Simulation summary

[DFT-LDA] Ag, (001) surface plane, 4.0 Å slab: surface energy per unit area = 1.33 J/m²; vs experiment: Ag (Fm-3m): mean surface energy 1.13 J/m² (solid-vapor)
[rVV10] Ge2SSe [Pmc21], freestanding sheet, 4L (remark: doubtful): electron affinity = 3.59 eV
[DFT (PBEsol)] alpha-cristobalite SiO2 [P41212], neutral oxygen monovacancy (V(O)), Si-rich environment, 24 atoms per supercell: formation energy E_f = 0.86 eV
[SevenNet-0 (machine-learned potential)] GaAs [P3m1], silicon on the gallium site (Si(Ga)), 1 out of 18: energy of substitution = 0.60 eV
[r2SCAN meta-GGA] calcite-type GaBO3, neutral boron monovacancy (V(B)), 40-atom cell, chemical potentials of the pure elements: formation energy E_f = 11.06 eV
[HSE06+D3(BJ)] Cd3ZnSe2STe [Pm] (remark: doubtful: it includes the strain energy of another functional's geometry): E_mix (ref. Cd4Se2STe and Zn4Se2STe, both Pmm2) = 5.215 meV/atom
[DFT (PBE)] W3VSi8 [Immm], (010) surface plane, 3.9 Å slab: surface energy per unit area = 2.32 J/m²
[DFT (PBEsol)] WTaSe4 [P-6m2]: DOS within ~0.4 eV of E_F = 0.362 states/eV per atom
[DFT (PBE)] SnGeO4 [Cmmm], (010) surface plane, 9.8 Å slab: electron affinity = 6.51 eV
[r²SCAN+D3(BJ)] InAlP2 [P-4m2], Ge substituting for Al, 1 in 8: calculated widest DOS gap near the Fermi level E_F = 0.969 eV, calculated E_LUMO − E_HOMO = 0.000 eV; vs experiment: Al0.5In0.5P (alloy, F-43m): smallest direct gap 2.69 eV (film, 5 K)
[DFT (PBE)] gamma-TiAl [P4/mmm]: volume per atom = 16.2 Å^3/atom
[DFT (PBEsol)] Hf2CN [R-3m], neutral nitrogen on the carbon site (N(C)), simulation box of 52 atoms: DOS within ~0.4 eV of E_F = 0.222 states/eV per atom
[optB88-vdW] C [R-3m], freestanding sheet, 2L (remark: doubtful: the cell's symmetry or starting geometry may have kept it from a lower structure): cleavage energy = 0.54 J/m²
[DFT (PBE)] vacancy-ordered double perovskite PbCs2Cl6, (110) surface plane, 7.7 Å slab: electron affinity = 5.74 eV
[PET-OMat-S (machine-learned potential)] PbSb2O6-type SrSb2O6 [P-31m], (11-20) surface plane, 5.4 Å slab: surface energy per unit area = 0.97 J/m²
[r2SCAN meta-GGA] SnGe4SeTe4 [R3m], (11-20) surface, 6.3 Å film: avg. NN distance r_NN = 2.650 Å, vertical distance between the film's topmost and bottommost nuclei = 4.174 Å, shortest interatomic distance = 2.529 Å
[DFT (PBEsol)] AgTi2 [I4/mmm], indium on the silver site (In(Ag)), 1 out of 9: DOS within ~0.4 eV of E_F = 0.825 states/eV per atom
[PET-MAD-S 1.6 (machine-learned potential)] Zn3MgS4 [P3m1], (11-20) surface plane, 3.8 Å slab: surface energy per unit area = 0.45 J/m²
[DFT (PBEsol)] In4CuMn [I422] (remark: not the ground state): net magnetization = 0.39 Bohr magnetons per atom
[SevenNet-l3i5 (machine-learned potential)] ZrTiN2 [Pmmn], neutral Ti vacancy, 32-atom cell, from the pure elements: formation energy E_f = 3.28 eV
[PBE0@PBE] BiLiCl2Br2 [Cmmm], freestanding sheet, 3L: electron affinity = 3.53 eV
[DFT (PBE)] PbHfS3 [Pnma], (010) surface, 3.8 Å film: VBM depth below vacuum = 6.41 eV
[DFT (PBE)] Ga4In7AlTe2Se10, freestanding sheet (remark: doubtful: it includes the strain energy of another functional's geometry): formation energy from the elements = -0.50 eV atom⁻¹
[WC] spinel In2CdO4 [Fd-3m]: formation energy from the elements = -1.50 eV atom⁻¹
[DFT (PBEsol)] InGaPAs [R3m], (11-20) surface, 4.1 Å film: electron affinity = 3.70 eV
[DFT (PBEsol)] TiHfSi4 [P2/c], (001) surface plane, 9.0 Å slab: vacuum work function = 4.71 eV
[DFT (PBEsol)] MnPtSb [F-43m]: DOS within ~0.4 eV of E_F = 0.314 states/eV per atom, electron spin polarization in an energy window around E_F = 66.92 %, largest local spin magnetic moment μ_spin = 3.763 μ_B; vs experiment: ordered moment 4.02 μB (half-Heusler, for Mn, spin moment only, XMCD sum rules)
[WC] Ti4CN3 [R-3m]: DOS within ~0.4 eV of E_F = 0.369 states/eV per atom
[SevenNet-0 (machine-learned potential)] CdO [Fm-3m]: formation energy from the elements = -1.05 eV atom⁻¹; vs experiment: formation enthalpy -61.7 kcal/mol (monteponite, 298 K)
[PBE+D3(BJ)] WTaS2Se2 [P-6m2]: a-axis length = 3.281 Å, unit-cell edge length c = 12.40 Å
[DFT (PBE)] Zr2HfN3 [P-3m1], niobium on the zirconium site (Nb(Zr)) (site 1 of 2), 25% Nb substitution: DOS within ~0.4 eV of E_F = 0.294 states/eV per atom
[r2SCAN meta-GGA] AuPd [R-3m]: average Fermi velocity = 5.528 10⁵ m/s